Simulation summary

A neutral carbon vacancy (site 4 of 4) in ZrSi2C3 (Pmm2) (48-atom cell) was studied in HISS, where its theoretical maximum bandgap in the neighbourhood of the Fermi energy equals 0.978 eV.
A bromine-for-iodine substitution in Ag2BeI4 (I-42m) (5% Br) was studied in DD-RSH-CAM, where its theoretical maximum bandgap in the neighbourhood of the Fermi energy equals 4.651 eV and its theoretical energy separation between the highest filled and lowest empty states equals 4.651 eV.
Within DD-RSH-CAM, Te substituting for S in ZrSSe (P63mc) (1 in 8) is found to have a theoretical maximum bandgap in the neighbourhood of the Fermi energy of 1.093 eV and a theoretical energy separation between the highest filled and lowest empty states of 1.093 eV. In the lab, undoped ZrSSe (alloy, P-3m1) shows a band gap of 1.32 eV (optical absorption).
Within DFT-HSE06, a strontium-for-tantalum substitution in wolframite-type TaGaO4 (P2/c) (1 in 4) is found to have a theoretical maximum bandgap in the neighbourhood of the Fermi energy of 3.091 eV, a theoretical energy separation between the highest filled and lowest empty states of 1.344 eV, a total magnetic moment per cell of 3 μB and a largest atomic spin magnetic moment of 0.580 μB. Experiment gives undoped TaGaO4 (P2/c) a band gap of 4.61 eV (powder, diffuse reflectance).
A mercury-for-indium substitution (site 1 of 5) in Ga2In5P5As2 (Cm) (1 in 15) was studied in AK13, where its theoretical maximum bandgap in the neighbourhood of the Fermi energy equals 0.892 eV and its theoretical energy separation between the highest filled and lowest empty states equals 0.000 eV.
Within WC, an indium-for-gallium substitution (site 1 of 4) in AlGa4P3As2 (R3m) (1 in 16) is found to have a theoretical maximum bandgap in the neighbourhood of the Fermi energy of 1.078 eV and a theoretical energy separation between the highest filled and lowest empty states of 1.078 eV.
Within DFT-HSE06, S substituting for O in Ba2LaTaO6 (R-3) (1 in 18) is found to have a theoretical maximum bandgap in the neighbourhood of the Fermi energy of 3.996 eV and a theoretical energy separation between the highest filled and lowest empty states of 3.996 eV.
SnSr2O4 (P42/ncm) was studied in r2SCAN+D3(BJ)-ATM, where its theoretical maximum bandgap in the neighbourhood of the Fermi energy equals 3.687 eV and its theoretical energy separation between the highest filled and lowest empty states equals 3.687 eV. In experiments on SnSr2O4 (Cmce), the optical gap is 4.6 eV (roughly, at an unstated temperature, by optical absorption).
Within DFT-HSE06, a neutral oxygen vacancy in CdBa2TeO6 (R-3) (30-atom cell) is found to have a theoretical maximum bandgap in the neighbourhood of the Fermi energy of 1.594 eV and a theoretical energy separation between the highest filled and lowest empty states of 1.594 eV. Experimentally, undoped CdBa2TeO6 (I4/m) has a band gap of 3.3 eV (powder, diffuse reflectance).
Within mBEEF, an indium-for-thallium substitution in TlAgNa2F6 (R3) (1 in 4) (remark: doubtful) is found to have a theoretical maximum bandgap in the neighbourhood of the Fermi energy of 1.551 eV.
A silver-for-tungsten substitution (5-fold site) in W2La2O9 (P-1) (1 in 4) was studied in mTASK, where its theoretical maximum bandgap in the neighbourhood of the Fermi energy equals 1.529 eV and its theoretical energy separation between the highest filled and lowest empty states equals 1.529 eV.
Within DD-r2SCANH, CaTi2O4-type Al2MgO4 is found to have a theoretical maximum bandgap in the neighbourhood of the Fermi energy of 9.281 eV and a theoretical energy separation between the highest filled and lowest empty states of 9.281 eV.
Within DFT-HSE06, a tungsten-for-hafnium substitution in OII-HfO2 (1 in 8) (remark: doubtful) is found to have a theoretical maximum bandgap in the neighbourhood of the Fermi energy of 2.182 eV. When undoped HfO2 (phase not stated) is measured, the band gap is 5.9 eV.
Within DFT-HSE06, Sb substituting for Cd (site 3 of 4) in MgCd2STe2 (Cm) (1 in 12) is found to have a theoretical maximum bandgap in the neighbourhood of the Fermi energy of 0.583 eV, a theoretical energy separation between the highest filled and lowest empty states of 0.583 eV, a total magnetic moment per cell of 1 μB and a largest atomic spin magnetic moment of 0.400 μB.
A neutral oxygen vacancy (site 1 of 3) in ZnMg2O3 (Ama2) (24-atom cell) was studied in DD-RSH-CAM, where its theoretical maximum bandgap in the neighbourhood of the Fermi energy equals 4.810 eV and its theoretical energy separation between the highest filled and lowest empty states equals 4.810 eV.
Within DFT-r2SCAN, a neutral gold vacancy in Au2K3CsSb2 (Pm) (32-atom cell) is found to have a theoretical maximum bandgap in the neighbourhood of the Fermi energy of 0.996 eV and a theoretical energy separation between the highest filled and lowest empty states of 0.000 eV.